First-principles data

Cs2NaVClF5 [I4mm], ferromagnetic (001) sheets with alternating magnetization / r2SCAN meta-GGA / maximum spin magnetic moment on a single atom 1.852 μ_B
nickel tungstate (NiWO4) [P2/c], +4.5% strain applied along the [010] axis / WC / maximum spin magnetic moment on a single atom 1.571 μ_B [expt.: unstrained NiWO4 (P2/c): ordered moment 2.25 μB (single crystal, for Ni, single-crystal neutron diffraction)]